Crystal & Symmetry & System & Functional & Remark & Result & experiment \\
\hline
ScIn$_2$GaO$_6$ & R3, rhombohedral & - & MS2 & doubtful: it includes the strain energy of another functional's geometry & E$_f$ -2.17 eV atom⁻¹ & - \\
Pb3ZrTi2O9 & Pm & neutral Zr-on-Ti antisite (5-fold site), 30-atom cell, from the pure elements & LAK & doubtful: it includes the strain energy of another functional's geometry & defect formation enthalpy ΔH$_f$ -0.60 eV & - \\
ordered AlAs$_{0.25}$P$_{0.75}$ & P-43m, cubic & - & GGA-PBEsol & - & unit-cell edge length a 5.527 Å & - \\
fcc copper & - & - & GGA-PBEsol & - & density of states within about 0.4 eV of the Fermi energy 0.283 states/eV per atom & - \\
CuTlSe2 & I-42d & (110) surface, 4.1 Å film & r²SCAN & - & calculated minimum direct band gap 0.384 eV & - \\
α-germanium selenide & - & 2D form, 3-layer & rev-vdW-DF2 & - & electron affinity (EA) 3.82 eV & GeSe (Pnma): electron affinity 4.27 eV (ionisation energy less the band gap) \\
TiMoSi$_2$ & - & film with its surfaces parallel to the (100) planes, ~8 Å thick, indexed on the ordered crystal's axes & PBE+rVV10L & - & WF 4.38 eV & - \\
sodium orthovanadate & I-42m, tetragonal & Mo$_{\mathrm{V}}$, 1 out of 4 & GGA-PBEsol & - & calculated widest gap in the density of states around E$_F$ 3.283 eV; calculated E$_{LUMO}$ − E$_{HOMO}$ 0.316 eV & - \\